| compound | space group | case | method | remark | result | observed |
|---|---|---|---|---|---|---|
| ScIr2Ga2 | I4/mmm | - | DFT-HSE06 | - | heat of formation -0.69 eV per atom | - |
| tetragonal V2RhSi2 | P4/mbm, no. 127 | with the lattice vectors of Ti2RhSi2 | optB88-vdW | - | net spin moment 0.31 Bohr magnetons per atom | - |
| tetragonal CsRbGeCl4 | I4mm, no. 107 | under uniaxial strain of +2% in the [110] direction | PET-MAD-S 1.6 (machine-learned potential) | - | cell volume per atom 33.2 Å3/atom | - |
| tetragonal BeZn2CdS4 | P-42m, no. 111 | - | DFT-r2SCAN | - | reciprocal of the direction-averaged inverse hole effective mass 0.461 mₑ; highest Γ-point phonon frequency of the simulation cell 470.4 cm-1; ΔE_mix vs. P-43m BeCd3S4 and P-43m BeZn3S4 19.44 meV per atom | - |
| TaNbPt | Fmmm | - | LDA (VWN) | - | density of states within about 0.2 eV of the Fermi energy 0.872 states/eV per atom | - |
| monoclinic Fr2Na3I2Cl3 | Cm, no. 8 | - | HISS | - | electron effective mass m* 0.35 mₑ | - |
| Cr4NiGaS8 | F-43m | - | DFT-r2SCAN | - | cell volume per atom 17.4 Å3/atom | - |
| monoclinic K2YBiS4 | P2/m, no. 10 | under uniaxial strain of +2.25% in the [100] direction | DFT-PBEsol | - | lowest Γ-point phonon frequency excluding acoustic modes (imaginary reported as negative) 60.02 cm-1 | - |
| hexagonal diamond Si | - | under uniaxial strain of +1% in the [0001] direction | HSE12 | without LO-TO splitting | ω_max(Γ) 529 cm-1 | unstrained Si (4-layer polytype, P63/mmc): highest zone-centre phonon 516 cm⁻¹ (powder, Raman at room temperature) |
| rhombohedral HgHfN2 | R-3m, no. 166 | - | PBE0-1/3 | - | cell volume per atom 14.8 Å3/atom | - |
| D019 WCo3 | P63/mmc, no. 194 | - | HSEsol | - | net spin moment 0.62 Bohr magnetons per atom | - |
| CaZn2As2 | P-3m1 | -1% biaxial strain in the (0001) plane | DFT-PBEsol | without LO-TO splitting | ω_max(Γ) 217 cm-1 | - |
| hexagonal MgHfZn4 | P6/mmm, no. 191 | - | DFT (LDA) | - | cell volume per atom 15.7 Å3/atom | - |
| cubic Cs3TaS4 | I-43m, no. 217 | with the lattice vectors of Tl3TaS4 | PET-OMat-S (machine-learned potential) | without LO-TO splitting | ω_max(Γ) 418 cm-1 | - |
| zinc-blende MgSe | - | - | DD-RSH-CAM | - | calculated VBM–CBM gap 4.28 eV | band gap 4.0 eV (zincblende) |
| orthorhombic Co2PtNiAlSi | I212121, no. 24 | biaxial ε∥ = -0.5%, (100) plane | LAK | - | density of states within about 0.4 eV of the Fermi energy 0.752 states/eV per atom | - |